{"formula": "V2MnFe", "sg": "P4/mmm", "case": "(110) surface, 4.0 Å film", "xc": "DFT-PBEsol", "calculated VBM–CBM gap [eV]": 0.00}
{"formula": "GeN2Sn", "sg": "Ima2", "xc": "DFT-PBEsol", "calculated VBM–CBM gap [eV]": 0.59}
{"formula": "Tl2CdSnTe4", "sg": "I-42m", "case": "(100) surface, 8.7 Å film", "xc": "PBE0@PBE", "calculated VBM–CBM gap [eV]": 2.21}
{"formula": "Bi4GeSnTe8", "sg": "C2/m", "case": "atomically thin sheet, 1-layer slab", "xc": "HSE06@PBE", "calculated VBM–CBM gap [eV]": 1.04}
{"formula": "GeN4Si2", "sg": "P2_1/m", "xc": "GLLB-SC", "calculated VBM–CBM gap [eV]": 5.29}
{"formula": "selenium", "sg": "P3_121", "xc": "DFT (LDA)", "calculated VBM–CBM gap [eV]": 0.34, "experiment": "band gap = 1.84 eV (gray, helical chains)"}
{"formula": "GaN2Sc", "sg": "R-3m", "xc": "DFT-PBE", "calculated VBM–CBM gap [eV]": 1.49}
{"formula": "HfIn2MgO6", "sg": "P-3m1", "xc": "HSE06@PBE", "calculated VBM–CBM gap [eV]": 2.98}
{"formula": "Al2N3Y", "sg": "P2_1/m", "case": "(1 0 0) facet, film thickness 11.1 Å", "xc": "HSE06@PBE", "calculated VBM–CBM gap [eV]": 0.73}
{"formula": "Te", "case": "(0001) film, about 14 Å thick, with S for the outermost Te", "xc": "DFT-HSE06", "calculated VBM–CBM gap [eV]": 0.00}
{"formula": "4H-tin(IV) sulfide", "case": "atomically thin sheet, 4 layers thick", "xc": "DFT-HSE06", "calculated VBM–CBM gap [eV]": 2.22, "experiment": "bulk SnS2 (4-layer polytype, P63mc): band gap = 2.22 eV (optical absorption)"}
{"formula": "AsNb2P", "sg": "Imm2", "case": "(0 1 0) facet, film thickness 8.5 Å", "xc": "r2SCAN+D3(BJ)-ATM", "calculated VBM–CBM gap [eV]": 0.00}
{"formula": "AsSbSTe2", "sg": "R3m", "case": "sheet, 3 layers", "xc": "PBE0@PBE", "calculated VBM–CBM gap [eV]": 1.19}
{"formula": "CoNiSi4", "sg": "P4/mmm", "case": "(1 0 1) facet, film thickness 9.2 Å", "xc": "DFT (LDA)", "calculated VBM–CBM gap [eV]": 0.00}
{"formula": "AlGaLi2O4", "sg": "C2/m", "xc": "DFT-PBE", "calculated VBM–CBM gap [eV]": 4.51}
{"formula": "MoW3S8", "case": "sheet", "xc": "HSE06@PBE", "calculated VBM–CBM gap [eV]": 2.38}
{"formula": "lithium niobate-type zinc metagermanate", "case": "(11-20) facet, film thickness 7.5 Å", "xc": "DFT-PBEsol", "calculated VBM–CBM gap [eV]": 1.22}
{"formula": "Sr2FeNiO6", "sg": "P4/mmm", "xc": "DFT-PBE", "calculated VBM–CBM gap [eV]": 0.00}
{"formula": "S3SeSn2", "sg": "Pm", "case": "atomically thin sheet, 2 layers thick", "xc": "HSE06@PBE", "calculated VBM–CBM gap [eV]": 1.66}
{"formula": "Al5As6Ga", "sg": "Pmm2", "xc": "r2SCAN+rVV10", "calculated VBM–CBM gap [eV]": 1.72}
{"formula": "Sn3PtS3Se3Te2", "sg": "Pm", "xc": "DFT-PBE", "calculated VBM–CBM gap [eV]": 0.00}
{"formula": "zirconium(IV) chloride", "sg": "P2/c", "xc": "DFT-r2SCAN", "calculated VBM–CBM gap [eV]": 4.02}
{"formula": "3R-copper indium oxide", "case": "(11-20) facet, film thickness 8.3 Å", "xc": "r2SCANh", "calculated VBM–CBM gap [eV]": 1.18}
{"formula": "NiFe", "case": "(110) film, about 10 Å thick, with Ru for the outermost Fe", "xc": "DFT-PBE", "calculated VBM–CBM gap [eV]": 0.00}
{"formula": "AuCs2CuO2", "sg": "C2/m", "case": "(0 1 0) facet, film thickness 8.7 Å", "xc": "r2SCANh", "calculated VBM–CBM gap [eV]": 1.71}
{"formula": "MgSn5O6", "sg": "Pm", "case": "sheet, 2 layers", "xc": "HSE06@PBE", "calculated VBM–CBM gap [eV]": 1.93}
{"formula": "quartz (silicon dioxide)", "sg": "P3_121", "xc": "PBE0@PBE", "calculated VBM–CBM gap [eV]": 8.44, "experiment": "band gap = 9.0 eV (quartz, approximate)"}
{"formula": "BaIn3NaP4", "sg": "P-43m", "xc": "DFT-PBEsol", "calculated VBM–CBM gap [eV]": 0.00}
{"formula": "Al2InO6Y", "sg": "R3", "xc": "GW (G₀W₀@PBE)", "calculated VBM–CBM gap [eV]": 4.99}
{"formula": "dihafnium silicide", "case": "(101)-oriented slab, thickness ~10 Å, Ge replacing the outermost Si atoms", "xc": "DFT-PBE", "calculated VBM–CBM gap [eV]": 0.00}
{"formula": "BiSbSe3", "sg": "R3m", "xc": "DFT-HSE06", "remark": "doubtful: the step to a band edge, which was taken from another method's bands, may not hold here", "calculated VBM–CBM gap [eV]": 0.22}
{"formula": "HfVO4", "sg": "Pmc21", "xc": "DFT-r2SCAN", "calculated VBM–CBM gap [eV]": 0.00}